First-principles data

With r²SCAN linear response, Monte Carlo, we obtain for VNiSb [F-43m] (transition: Curie) a linear-response Curie temperature T_C of 708 K.
With PBE linear response, Monte Carlo, we obtain for Ni₈H [Fm3̄m] (transition: Curie) a linear-response Curie temperature T_C of 384 K.
Calculations on MnInBi2 [I-42d] (transition: Curie) with r²SCAN linear response, Monte Carlo yield a linear-response Curie temperature T_C of 606 K.
Calculations on FeCo3NiAl3 [R-3m] (transition: Curie) with PBE linear response, Monte Carlo yield a linear-response Curie temperature T_C of 511 K.
Calculations on Fe₃CrO₆ [R3̄] (transition: Curie) with r²SCAN linear response, Monte Carlo yield a linear-response Curie temperature T_C of 819 K.
Calculations on Ca2CoFeO6 [P21/c] (transition: Curie) with PBE+U linear response, Monte Carlo yield a linear-response Curie temperature T_C of 278 K.
Calculations on Mn₂Co₂RhSb [P3̄m1] (transition: Curie) with r²SCAN linear response, Monte Carlo yield a linear-response Curie temperature T_C of 1044 K.
Calculations on HfMnSb₂ [P3̄m1] (transition: Curie) with PBE linear response, Monte Carlo yield a linear-response Curie temperature T_C of 260 K.
Calculations on MnNi6AlH [F-43m] (transition: Curie) with PBE linear response, Monte Carlo yield a linear-response Curie temperature T_C of 456 K.
With r²SCAN linear response, Monte Carlo, we obtain for CsPdF₃ [R3̄m] (transition: Curie) a linear-response Curie temperature T_C of 402 K.
Calculations on α-manganese bismuth (transition: Curie) with PBE linear response, Monte Carlo yield a linear-response Curie temperature T_C of 697 K. As measured, MnBi (P63/mmc) has a Curie temperature of 630 K (hexagonal).
With r²SCAN linear response, Monte Carlo, we obtain for Fe₂IrSi [F4̄3m] (transition: Curie) a linear-response Curie temperature T_C of 1139 K.
With PBE linear response, Monte Carlo, we obtain for Fe4Co4C [I4/mmm] (transition: Curie) a linear-response Curie temperature T_C of 1296 K.
Calculations on barium monoferrite (BaFe₂O₄) [I4̄] (transition: Curie) with r²SCAN linear response, Monte Carlo yield a linear-response Curie temperature T_C of 996 K.
Calculations on NaCuNiF₆ [Pc] (transition: Curie) with PBE+U linear response, Monte Carlo yield a linear-response Curie temperature T_C of 491 K.
With PBE linear response, Monte Carlo, we obtain for Fe₂AlB₂ [P4/mbm] (transition: Curie) a linear-response Curie temperature T_C of 482 K. Measurements on Fe2AlB2 (Cmmm) find a Curie temperature of 280 K (from an Arrott plot, on a polycrystal).
With r²SCAN linear response, Monte Carlo, we obtain for Ba₂CrOsO₆ [P6₃mc] (transition: Curie) a linear-response Curie temperature T_C of 621 K.
With PBE linear response, Monte Carlo, we obtain for MnCoB [P6̄2m] (transition: Curie) a linear-response Curie temperature T_C of 1135 K.
Calculations on NiFeF₆ [Fm3̄m] with r²SCAN linear response, Monte Carlo yield a linear-response Curie temperature T_C of 267 K.